Simulation summary

* AcAgOSe (P4/nmm), +0.5% biaxial strain in the (110) plane: DFT (PBEsol) (remark: doubtful) static relative permittivity 20.2
* AlNb2Zr (P4/mmm, tetragonal): PBEsol+DMFT largest screened d-shell local moment in the paramagnetic phase 0.143 Bohr magnetons, largest instantaneous d-electron local moment 1.769 Bohr magnetons, quasiparticle mass enhancement 1.094
* AuZnIn (F-43m): PET-OMAD-S (machine-learned potential) polycrystalline longitudinal sound velocity 3.054 km/s, polycrystalline transverse sound velocity 1.010 km/s, elastic Debye temperature θD 124.9 K
* C3Si2Sn3 (Fmm2, orthorhombic), on the lattice of Ge3Si2C3: DFT (r2SCAN) lowest optical phonon frequency at Γ (imaginary shown as negative) 83.55 1/cm
* AuMoZr2 (Fm-3m, cubic): hybrid DFT (HSE06) lowest optical phonon frequency at Γ (imaginary shown as negative) 126.9 1/cm
* C2CuN3 (Cmcm, orthorhombic), +1% biaxial strain in the (010) plane: r²SCAN+D3(BJ) energy relative to the unstrained structure 0.408 meV atom⁻¹, average in-plane stress (σxx + σyy)/2 (tensile > 0) 0.517 GPa
* GaIO6Sn (P312, trigonal): HLE17 electron band mass 0.47 m_0
* N (P63/mmc, hexagonal): PET-OMAD-S+D3(BJ) (machine-learned potential) (remark: doubtful: it relaxed to a cell whose proportions differ from the given one's by over 8%) lowest optical phonon frequency at Γ (imaginary shown as negative) 33.38 1/cm
* N2Sr3 (R-3c, rhombohedral): CAM-B3LYP V/N 22.5 Å3/atom
* CaO3Sn (Imma, orthorhombic): MACE-MPA-0+D3(BJ) (machine-learned potential) V/N 12.7 Å3/atom; vs measured: CaO3Sn (Pm-3m): volume 10.97 Å³/atom (diffraction)
* Cd2HgS2Se (Imm2, orthorhombic): PET-OMAD-S (machine-learned potential) K0 56 GPa
* AlSe3TeTlZn (P1, triclinic), -1% biaxial strain in the (001) plane: DFT (PBEsol) V/N 26.7 Å3/atom
* Ir7Ta (Fm-3m, cubic): SevenNet-0 (machine-learned potential) G_VRH 62.93 GPa, Young's modulus E in the Hill approximation 177.3 GPa, c11 381.1 GPa, c12 295.8 GPa, c44 81.65 GPa, polycrystalline Poisson's ratio ν (Hill average) 0.409
* PtTa (Cmcm, orthorhombic), -3% biaxial strain in the (010) plane: hybrid DFT (HSE06) V/N 16.0 Å3/atom
* ordered Cd0.75Zn0.25S (P-4m2, tetragonal): DFT (r2SCAN) ΔEf -0.85 eV/atom
* LuNOZn (Pmma, orthorhombic): DFT (r2SCAN) V/N 13.4 Å3/atom
* FeMn2Zn (P4/mmm, tetragonal): WC magnetic moment 1.55 μ_B/atom
* CaLi2Sb2Zn (P-4m2, tetragonal): DFT (PBEsol) elastic Debye temperature θD 228.2 K
* ZnAgIn2Al6 (Amm2): PET-MAD-S 1.6 (machine-learned potential) Γ-point frequency of the computational cell's topmost phonon branch 371.3 1/cm, mixing enthalpy with respect to Cm ZnInAl3 and Cm AgInAl3 -1.492 meV atom⁻¹
* ordered MgScMo0.5W0.5O4 (C2/m, monoclinic), +1.5% uniaxial strain along [010]: hybrid DFT (HSE06) (remark: not the ground state) unit-cell parameter a 10.53 angstrom, length of lattice vector b 6.408 angstrom, c-axis lattice parameter 5.824 angstrom, crystallographic density Dx 5.526 g/cm^3, mean NN distance 2.016 angstrom, minimum distance from O to its nearest neighbors 1.960 angstrom
* AgAl2LiSe4 (I-42m, tetragonal): DFT (r2SCAN) lowest optical phonon frequency at Γ (imaginary shown as negative) 56.32 1/cm, average high-frequency dielectric constant 5.275, directionally averaged long-wavelength refractive index 2.297, birefringence (ne − no) 0.011
* B2Ba3O12Ti3 (P-62m, hexagonal): DFT (PBEsol) V/N 12.6 Å3/atom; vs measured: volume 13.03 Å³/atom (diffraction)
* Mo2NiPt3 (P-6m2, hexagonal): PET-OMat-S (machine-learned potential) ΔEf -0.13 eV/atom
* Cd2O4Si (C2/m, monoclinic): DFT (r2SCAN) crystallographic density Dx 6.965 g/cm^3, mean NN distance 1.899 angstrom, unit-cell parameter a 10.33 angstrom, length of lattice vector b 2.940 angstrom, c-axis lattice parameter 5.638 angstrom, lattice angle β of the conventional cell 118.1 °